1. Cr3Cu2SbSe8 (R-3m, rhombohedral), magnetic configuration: parallel: AM05 total magnetic moment per atom 0.56 Bohr magnetons per atom
2. SiMnSe4 (C2/m, monoclinic), (100) in-plane biaxial strain of +1%: HSE06 total magnetic moment per atom 0.50 Bohr magnetons per atom
3. Ag2Co5Ir (Amm2, orthorhombic), +1% axial strain in the [001] direction: optPBE-vdW total magnetic moment per atom 1.19 Bohr magnetons per atom
4. rhombohedral lanthanum ferrite, -1% axial strain in the [11-20] direction: r²SCAN total magnetic moment per atom 0.98 Bohr magnetons per atom [experimental value: unstrained LaFeO3 (orthorhombic perovskite, Pnma): saturation moment per atom = 0.0088 μB (single crystal, in a saturating field, weak ferromagnetic moment of canted antiferromagnet)]
5. SnCr2Ag2S6 (C2/m, monoclinic), 67% unlike-species pairs, C2/m ordering: GGA-PBEsol total magnetic moment per atom 0.55 Bohr magnetons per atom
6. In3Pu (Pm-3m, cubic): PBEsol+SOC (remark: not the ground state) total magnetic moment per atom 1.26 Bohr magnetons per atom
7. PrGaO3 (Pm-3m): r²SCAN total magnetic moment per atom 0.40 Bohr magnetons per atom
8. CoRuBa2O6 (C2/m, monoclinic), lattice parameters set to Sr2RuCoO6 values: HSE06 total magnetic moment per atom 0.30 Bohr magnetons per atom
9. cerium bromide (P63/m, hexagonal): MS0 total magnetic moment per atom 0.25 Bohr magnetons per atom
10. CrLi2NaO4 (I-42m, tetragonal), at a pressure of 5 GPa: r²SCAN total magnetic moment per atom 0.12 Bohr magnetons per atom
11. AlFe2Mn (P4/mmm, tetragonal): optB86b-vdW+SOC total magnetic moment per atom 1.44 Bohr magnetons per atom [experimental value: AlFe2Mn (Fm-3m): saturation moment per atom = 0.33 μB (spontaneous magnetisation)]
12. ordered Fe3Sn0.5Ge0.5 (P4/mmm, tetragonal): r²SCAN total magnetic moment per atom 1.98 Bohr magnetons per atom
13. cobalt monoboride (P-6m2, hexagonal), lattice parameters set to RuB values: WC total magnetic moment per atom 0.19 Bohr magnetons per atom
14. Li3Pt4Mn (Pmmm, orthorhombic): HSE06 total magnetic moment per atom 0.59 Bohr magnetons per atom
15. Co7W (Fm-3m, cubic): LDA total magnetic moment per atom 0.82 Bohr magnetons per atom
16. Fe2HfSr3O9 (P4/mmm, tetragonal): GGA-PBEsol total magnetic moment per atom 0.44 Bohr magnetons per atom
17. PrSCl (P4/nmm), +2.4% shear strain between [110] and [001]: TASK total magnetic moment per atom 0.67 Bohr magnetons per atom
18. Mn2Ag2NiO6 (R3, rhombohedral): SCAN0 total magnetic moment per atom 0.18 Bohr magnetons per atom
19. CdMnSSe (Pmm2), spins alternating (110) planes: revPBE0 total magnetic moment per atom 0.00 Bohr magnetons per atom
20. Sn3VSe8 (P-3m1, trigonal): PBEsol+SOC total magnetic moment per atom 0.11 Bohr magnetons per atom
21. CrFe2Te4 (C2/m): GGA-PBEsol total magnetic moment per atom 0.36 Bohr magnetons per atom
22. CuCoAl (P-62m), on the lattice of TiCoAl: rMS-RPBEl total magnetic moment per atom 0.27 Bohr magnetons per atom
23. chromium ditelluride (C2/m, monoclinic): rev-vdW-DF2 total magnetic moment per atom 0.80 Bohr magnetons per atom [experimental value: CrTe2 (P-3m1): saturation moment per atom = 0.7 μB (magnetisation)]
24. FeRbF6 (R-3, rhombohedral), lattice parameters set to KFeF6 values: MS1 total magnetic moment per atom 0.38 Bohr magnetons per atom
25. GdGaO3 (Pm-3m): HSE06 total magnetic moment per atom 1.40 Bohr magnetons per atom
26. NiV6P (Pm-3, cubic): GGA-PBEsol total magnetic moment per atom 0.13 Bohr magnetons per atom
27. Pb4MnS2Te3 (I4mm, tetragonal): HSE06 total magnetic moment per atom 0.50 Bohr magnetons per atom
28. In3Cu4Ni4Co (P3m1, trigonal), at a pressure of 3 GPa: r²SCAN total magnetic moment per atom 0.23 Bohr magnetons per atom
29. YRuF6 (R-3m, rhombohedral): HSE06 total magnetic moment per atom 0.12 Bohr magnetons per atom
30. Fe3Ge (Pm-3m), +3% biaxial strain in the (001) plane: GGA-PBEsol total magnetic moment per atom 1.56 Bohr magnetons per atom [experimental value: unstrained Fe3Ge (Pm-3m): net moment = 1.65 μB/atom (by magnetisation measurements)]
31. Mn4CdGaC2 (P-6m2), on the lattice of Mn4ZnGaC2: GGA-PBEsol total magnetic moment per atom 0.89 Bohr magnetons per atom
32. GaFe2La (P63/mmc, hexagonal): LDA total magnetic moment per atom 0.74 Bohr magnetons per atom